DFT results

compound, space group, system, method, remark, result, experiment
Sb4As2SeS2, P1, Cm order, MS-B86bl, doubtful: it includes the strain energy of another functional's geometry, energy relative to the C2/m ordering -2.258 meV atom⁻¹, -
Co2WNb3Ge3, #38, -, HLE17, -, magnetic moment per atom 0.15 μ_B/atom, -
InPbSb, P63mc, -3% biaxial strain in the (0001) plane, TM, -, DOS near E_F (about ±0.2 eV) 0.436 states/eV per atom; total energy per atom referenced to zero strain 10.53 meV atom⁻¹; mean in-plane stress σ_∥ (positive = tensile) -1.787 GPa, -
CuAgCl6, #148, at p = 4.5 GPa, r²SCAN, -, reflectance R at λ = 589 nm 54.56 %; 589 nm refractive index 1.470; k at 589 nm 2.615; 193 nm refractive index 1.830; k at 193 nm 0.090, -
Ru2GeSi, P21, +2.4% biaxial strain in the (010) plane, r2SCAN+rVV10, -, total energy per atom referenced to zero strain 13.14 meV atom⁻¹; mean in-plane stress σ_∥ (positive = tensile) 6.257 GPa, -
Be3MgSeTe3, #160, -, PET-MAD-S 1.6+D3(BJ) (machine-learned potential), -, isotropic shear modulus μ (Hill approximation) 30.12 GPa; Young's modulus E in the Hill approximation 76.25 GPa; elastic constant C11 102.0 GPa; elastic constant C12 31.89 GPa; elastic constant C13 25.93 GPa; elastic constant C33 117.0 GPa, -
PdSi2, I4/mmm, -, OFR2, -, volume per atom 14.9 Å³/atom, -
MgGeO3, Pbca, -, HSE, without LO-TO splitting, highest optical phonon frequency at Γ 929 cm⁻¹, "highest zone-centre phonon = 903 cm⁻¹ (powder, micro-Raman spectroscopy)"
Sn2Y, #141, -, PET-OMat-S (machine-learned potential), -, volume per atom 29.1 Å³/atom, -
Zn3GeO, Pm-3m, -, LDA, -, DOS near E_F (about ±0.2 eV) 0.283 states/eV per atom; elastic constant C11 145.8 GPa; elastic constant C12 97.55 GPa; elastic constant C44 -9.46 GPa, -
Ge3Si3C4, R3m, -, GGA-PBEsol, -, volume per atom 12.8 Å³/atom, -
RhKF6, #148, (10-10) plane strained biaxially by -1%, LDA, -, DOS near E_F (about ±0.2 eV) 0.778 states/eV per atom; spin polarization near E_F -99.42 %; maximum atom-resolved spin moment 1.101 μB, -
Rb2CoF4, I4/mmm, "+2% uniaxial strain along [110], other dimensions held", HSE, -, magnetic moment per atom 0.43 μ_B/atom, -
Ga3BP2Sb2, #8, -, HSE, doubtful, calculated bandgap energy 0.36 eV, -
SrCuSe2, Cmcm, +1.2% biaxial strain in the (001) plane, GGA-PBEsol, -, DOS near E_F (about ±0.2 eV) 0.142 states/eV per atom; total energy per atom referenced to zero strain 1.899 meV atom⁻¹; mean in-plane stress σ_∥ (positive = tensile) 1.042 GPa, -
ordered Hf0.75Zr0.25S2, #166, under uniaxial strain of +1.2% in the [1-100] direction, SCAN0, "doubtful: the step to a band edge, which was taken from another method's bands, may not hold here", calculated bandgap energy 2.67 eV, -
VPt3Zn2, P4/mmm, +1.6% biaxial strain in the (001) plane, SevenNet-l3i5 (machine-learned potential), -, volume per atom 14.7 Å³/atom, -
B19 VPt, Pmma, -, PBEsol+DMFT, -, max. long-lived d moment (PM state) 0.488 μB; maximum short-time (τ = 0) d-shell moment 1.971 μB; quasiparticle mass renormalization 1.491, -
InVHf2, #123, -, PBEsol+DMFT, -, max. long-lived d moment (PM state) 0.899 μB; maximum short-time (τ = 0) d-shell moment 2.022 μB; quasiparticle mass renormalization 1.597, -
Mo2CrTiN4, P-3m1, -, r2SCAN+rVV10, -, volume per atom 9.4 Å³/atom, -
Ir8Cu, I4/mmm, -, GGA-PBEsol, -, volume per atom 13.9 Å³/atom, -
ZnPbTi4N2, P-6m2, -, r2SCAN+SOC, -, volume per atom 14.0 Å³/atom, -
NiYSb, #216, (001) plane strained biaxially by -0.8%, SCAN, -, total energy per atom referenced to zero strain 2.196 meV atom⁻¹; mean in-plane stress σ_∥ (positive = tensile) -2.000 GPa, -
Al2InB5N8, #156, with the lattice vectors of GaAl2B5N8, vdW-DF2, -, calculated bandgap energy 0.00 eV, -
NiFeTa3, #67, -, r²SCAN, -, magnetic moment per atom 0.34 μ_B/atom, -
Cu4Ti3, #139, under uniaxial strain of -0.75% in the [110] direction, GGA-PBEsol, -, average Poisson strain 0.186 %, -
Pt2Ti2SiGe, #11, at p = 8 GPa, LDA, "doubtful: the average over energy may be far from the value at the Fermi level itself, and can even change the other way", DOS near E_F (about ±0.4 eV) 0.440 states/eV per atom, -
SnS, #38, -, LDA (VWN), -, DOS near E_F (about ±0.2 eV) 0.052 states/eV per atom, -
rutile VO2, P42/mnm, +1.5% uniaxial strain along [110], MACE-MPA-0 (machine-learned potential), -, total energy per atom referenced to zero strain 1.934 meV atom⁻¹; uniaxial stress (tension positive) 3.819 GPa, -
Li4HfS4, I-42m, -, r²SCAN, without LO-TO splitting, highest optical phonon frequency at Γ 448 cm⁻¹, -
CsS3, #2, -, GGA-PBEsol, -, hole eff. mass (directional harmonic avg.) 1.985 mₑ, -
PdNiZrSi2, #119, -, SevenNet-0 (machine-learned potential), -, compression modulus 177 GPa, -